DFT results

[HSE06] CdZnTe2 [Cm], Li substituting for Zn (site 3 of 4), 1 in 12: calculated largest gap near E_F = 1.635 eV, calculated energy of the lowest unoccupied state relative to the highest occupied state = 0.000 eV
[HSE06] stannite Cu2CdGeS4: calculated largest gap near E_F = 1.642 eV, calculated energy of the lowest unoccupied state relative to the highest occupied state = 1.642 eV [observed: Cu2CdGeS4 (orthorhombic wurtzite-like, Pmn21): band gap 2.05 eV (quoted from earlier experiment)]
[DD-RSH-CAM] Cs2NaFeBr6 [I4/mmm, No. 139] (remark: not the ground state): calculated largest gap near E_F = 4.106 eV, calculated energy of the lowest unoccupied state relative to the highest occupied state = 4.106 eV, maximum site-projected spin moment = 4.391 Bohr magnetons
[ωB97X] Cd3HgS4 [P1]: calculated largest gap near E_F = 6.056 eV, calculated energy of the lowest unoccupied state relative to the highest occupied state = 6.056 eV
[optB88-vdW] monoclinic AgCNS: calculated largest gap near E_F = 2.358 eV, calculated energy of the lowest unoccupied state relative to the highest occupied state = 2.358 eV [observed: AgCNS (C2/c): band gap 3.4 eV (powder, nanostructure, diffuse reflectance)]
[rVV10] HfBr2I2 [P2/c, No. 13] (remark: doubtful: it relaxed to a cell whose proportions differ from the given one's by over 8%): calculated largest gap near E_F = 2.091 eV, calculated energy of the lowest unoccupied state relative to the highest occupied state = 2.091 eV
[HSE06] Na2AgTlF6 [R3, No. 146], neutral native thallium interstitial (Tl_i), supercell size: 30 atoms: calculated largest gap near E_F = 1.072 eV, calculated energy of the lowest unoccupied state relative to the highest occupied state = 0.799 eV
[B1WC] SiO2 [Ibam, No. 72], germanium replacing silicon (GeSi) (site 1 of 2), 1 out of 18: calculated largest gap near E_F = 7.172 eV, calculated energy of the lowest unoccupied state relative to the highest occupied state = 7.172 eV [observed: undoped SiO2 (phase not stated): band gap 9.0 eV (300 K)]
[LC-ωPBE] CdHgZn2Se4 [Pm, No. 6], copper replacing mercury (CuHg), 1 out of 4 (remark: doubtful): calculated largest gap near E_F = 4.684 eV
[HSE06] Ca5MgS6 [C2/m], neutral Ca vacancy (site 1 of 3), 36-atom cell (remark: doubtful: the moment doesn't fit the electron count, so bands are partly filled on this k-mesh): calculated largest gap near E_F = 3.408 eV, calculated energy of the lowest unoccupied state relative to the highest occupied state = 0.000 eV, net spin magnetic moment per cell = 1 Bohr magnetons, maximum site-projected spin moment = 0.154 Bohr magnetons
[HSE06] CsRb2Ag3Bi2 [R-3m, No. 166], neutral interstitial hydrogen atom (H_i), supercell size: 32 atoms: calculated largest gap near E_F = 0.809 eV, calculated energy of the lowest unoccupied state relative to the highest occupied state = 0.000 eV
[CAM-B3LYP] tetragonal HfO2, tungsten replacing hafnium (WHf), doped with 6.25% tungsten: calculated largest gap near E_F = 6.357 eV, calculated energy of the lowest unoccupied state relative to the highest occupied state = 6.357 eV, net spin magnetic moment per cell = 2 Bohr magnetons, maximum site-projected spin moment = 1.161 Bohr magnetons [observed: undoped HfO2 (phase not stated): band gap 5.65 eV (indirect)]
[optB88-vdW] NaO [P63/mmc, No. 194], sulfur replacing oxygen (SO), 1 out of 16: calculated largest gap near E_F = 1.684 eV, calculated energy of the lowest unoccupied state relative to the highest occupied state = 1.684 eV
[TM] Ba5Bi2O2 [P4/mmm], Se substituting for Bi (12-fold site), 1 in 8 (remark: doubtful: the moment doesn't fit the electron count, so bands are partly filled on this k-mesh): calculated largest gap near E_F = 0.395 eV, calculated energy of the lowest unoccupied state relative to the highest occupied state = 0.000 eV
[HSE06] SrN6 [Fddd, No. 70], neutral interstitial oxygen atom (O_i), supercell size: 56 atoms: calculated largest gap near E_F = 3.842 eV, calculated energy of the lowest unoccupied state relative to the highest occupied state = 3.842 eV
[RS-DDH] MgCdIn4O8 [C2/m], neutral In vacancy (4-fold site), 28-atom cell (remark: doubtful): calculated largest gap near E_F = 0.994 eV
[HISS] Hf3TiS8 [P2, No. 3], tin replacing hafnium (SnHf) (site 2 of 3), 1 out of 6: calculated largest gap near E_F = 1.312 eV, calculated energy of the lowest unoccupied state relative to the highest occupied state = 1.312 eV
[GGA-PBEsol] InCdBr3 [Pnma, No. 62], sulfur replacing bromine (SBr) (2-fold site), 1 out of 24 (remark: doubtful): calculated largest gap near E_F = 1.250 eV
[PBE0] Hg2SSe [P3m1, No. 156], neutral sulfur-on-selenium antisite defect (SSe), supercell size: 36 atoms: calculated largest gap near E_F = 0.983 eV, calculated energy of the lowest unoccupied state relative to the highest occupied state = 0.983 eV
[HISS] wolframite-type InNbO4, manganese replacing indium (MnIn), 1 out of 4 (remark: doubtful): calculated largest gap near E_F = 3.258 eV
[HSEsol] CsMnO6At [P312, No. 149] (remark: doubtful): calculated largest gap near E_F = 1.972 eV
[HSE06] kesterite Cu2ZnGeTe4, scandium replacing zinc (ScZn), 1 out of 4 (remark: doubtful): calculated largest gap near E_F = 0.658 eV
[N12] MgHg3Zn2S6 [Cm]: calculated largest gap near E_F = 0.981 eV, calculated energy of the lowest unoccupied state relative to the highest occupied state = 0.981 eV
[r2SCAN+rVV10] K2Li2PbO4 [C2/m, No. 12], neutral native lithium interstitial (Li_i), supercell size: 27 atoms (remark: doubtful): calculated largest gap near E_F = 2.011 eV